Simulation summary

Formula & Space group & System & Method & Remark & Result & lab value \\
\hline
MgH4ZnO4 & P2/m & isolated sheet, 1 ML & HSE06@PBE & - & theoretical direct band gap 4.440 eV & - \\
orthorhombic GeSe & - & - & rev-vdW-DF2 & - & theoretical direct band gap 0.842 eV & smallest direct gap 1.21 eV (orthorhombic layered, 300 K, photoreflectance) \\
ZnSnPAs & Cc & (010) surface, 8.2 Å film & PBE & - & surface energy σ 0.59 J m⁻² & - \\
In2Ag3Au & Pm & - & PBEsol & - & mean atomic volume 18.3 Å^3/atom & - \\
HfWO5 & Pm & N substituting for O (site 2 of 5), 10% N & PW91 & doubtful & density of states within about 0.4 eV of the Fermi energy 0.332 states/eV per atom & - \\
zabuyelite (Li2CO3) & C2/c & - & PBE & - & theoretical bandgap energy 5.10 eV & optical gap 7.5 eV (roughly, between 7.1 and 7.6 eV by the onset's assumed shape, at 295 K, by reflection electron energy loss spectroscopy) \\
TiZr3Ge4Si4 & C222 & - & PBEsol & - & formation energy -0.62 eV/atom & - \\
WTa(010) & Cmme & slab thickness = 11.5 Å & LDA & - & density of states within about 0.2 eV of the Fermi energy 0.809 states/eV per atom & - \\
eta-Sn4Au(001) & Ccce & slab thickness = 13.1 Å & r2SCAN+rVV10 & doubtful & density of states within about 0.2 eV of the Fermi energy 0.477 states/eV per atom & - \\
ZrSe3 & P21/m & - & rev-vdW-DF2 & - & density of states within about 0.4 eV of the Fermi energy 0.122 states/eV per atom & - \\
NbTi2N3(001) & I4/mmm & slab thickness = 6.5 Å & PBEsol & doubtful: it includes the strain energy of another functional's geometry & surface energy σ 1.71 J m⁻² & - \\
pyrophanite (TiMnO3) & R-3 & Sb replacing Ti, 1 in every 8 substituted & PBE & - & total spin moment ms of the cell 1 Bohr magnetons; largest atomic spin magnetic moment 4.616 Bohr magnetons & - \\
alpha-La(0001) & - & slab thickness = 21.2 Å & PBE & - & surface energy σ 0.68 J m⁻² & - \\
WK2Br3Cl3 & Fmm2 & - & PET-OMat-S (machine-learned potential) & - & formation energy -1.36 eV/atom & - \\
InAl & P4/mmm & - & PBE & - & mean atomic volume 22.2 Å^3/atom & - \\
HgCd2SeTe2(11-20) & P3m1 & slab thickness = 9.0 Å & optB88-vdW & - & VBM depth below vacuum 5.48 eV & - \\
Ti2NCl(11-20) & P-6m2 & slab thickness = 6.0 Å & PBE & - & density of states within about 0.2 eV of the Fermi energy 0.925 states/eV per atom & - \\
AlInN2(100) & Pmn21 & slab thickness = 9.9 Å & WC & - & theoretical direct band gap 1.335 eV & Al0.5In0.5N (alloy, wurtzite, P63mc): optical gap 2.56 eV (film, sputtered on sapphire, degenerate n-type 10^20-10^21 cm-3, Burstein-Moss shifted) \\
wurtzite MgTe(10-10) & - & slab thickness = 16.0 Å & HSE06@PBE & - & conduction band minimum below the vacuum level 3.15 eV & - \\
Pd2Ba2LiNaH6 & P-3m1 & - & r²SCAN & - & conduction-band effective mass 0.48 m_0 & - \\
Hf3CN2 & P2/m & O replacing N (site 2 of 3), 1 in every 8 substituted & PBEsol & - & substitution energy E_sub -1.07 eV & - \\
SiO2(110) & I-4 & slab thickness = 18.8 Å & optB88-vdW & - & VBM depth below vacuum 8.30 eV & SiO2 (amorphous): ionisation energy 9.4 eV \\
GaIn2P2As(010) & Imm2 & slab thickness = 8.2 Å & PBEsol & - & conduction band minimum below the vacuum level 4.05 eV & - \\
In2SiGeO7 & Cm & - & TPSS & - & hole effective mass (harmonic mean over directions) 1.905 m_0 & - \\
LiInSe2 & Pna21 & (010) surface, 17.1 Å film & PBE0@PBE & - & theoretical bandgap energy 3.26 eV & bulk LiInSe2 (Pna21): band gap 2.86 eV \\
V2SeS(100) & Pmmn & slab thickness = 4.8 Å & PBEsol & - & density of states within about 0.2 eV of the Fermi energy 0.756 states/eV per atom & - \\
K2Se3 & Cmc21 & - & PBEsol & - & formation energy -0.80 eV/atom & - \\
WMoIn2As2 & C2/m & (100) surface, 9.3 Å film & PBE & - & work function Φ 4.04 eV & - \\
ZnI2 & P42/nmc & isolated sheet, 1 ML & r2SCAN+D3(BJ) & - & conduction band minimum below the vacuum level 2.96 eV & - \\
AlAs & Cmc21 & (10-10) biaxial strain, ε∥ = -1% & RPBE & - & theoretical maximum gap around the Fermi energy 1.755 eV; theoretical energy gap between occupied and unoccupied states 1.755 eV & unstrained AlAs (cubic, F-43m): band gap 2.16 eV (indirect) \\
Li3SbS3 & R-3 & Si replacing Sb, 1 in every 4 substituted & PBEsol & - & total spin moment ms of the cell 1.001 Bohr magnetons; largest atomic spin magnetic moment 0.247 Bohr magnetons & - \\
Cd4As2S & P3m1 & (11-20) surface, 11.1 Å film & r²SCAN & doubtful: it includes the strain energy of another functional's geometry & surface energy σ 0.25 J m⁻² & - \\